First-principles data

| compound | symmetry | system | theory | cell volume per atom [Å³ per atom] | measured |
|---|---|---|---|---|---|
| ordered Si0.5Ge0.25Sn0.25 | P3m1 | +3% biaxial strain parallel to (0001) | GFN1-xTB (tight binding) | 26.2 | - |
| SrPd2Ge2 | I4/mmm | - | DFT-PBEsol | 19.5 | - |
| SnSi5Ge5C | Pm | -1% uniaxial strain parallel to [100] | DFT-r2SCAN | 20.2 | - |
| TiPt3SSe7 | P3m1 | - | PBE+D3(BJ) | 20.1 | - |
| EuTiO3 | Pm-3m | at 9 GPa | DFT-PBEsol | 11.2 | EuTiO3 (Pm-3m) at ambient pressure: volume = 11.91 Å³/atom (diffraction) |
| Pt2Ge3 | Pnma | +1.6% uniaxial strain parallel to [001] | PET-OMAD-S (machine-learned potential) | 17.3 | - |
| ScGe2TaS6 | Fm-3m | - | DFT-PBEsol | 22.0 | - |
| Mn2FeNi9 | P4/mmm | - | SevenNet-0 (machine-learned potential) | 11.2 | - |
| CoNiAl2 | P2/m | -1.5% biaxial strain in the (010) plane | DFT-PBE | 12.3 | - |
| CdHgSeTe | R3m | - | DFT-PBE | 33.5 | - |
| ordered In0.5Ga0.5Sb | P3m1 | - | DFT-PBEsol | 31.6 | - |
| Li2GeMoO6 | R-3 | - | DFT (LDA) | 9.3 | - |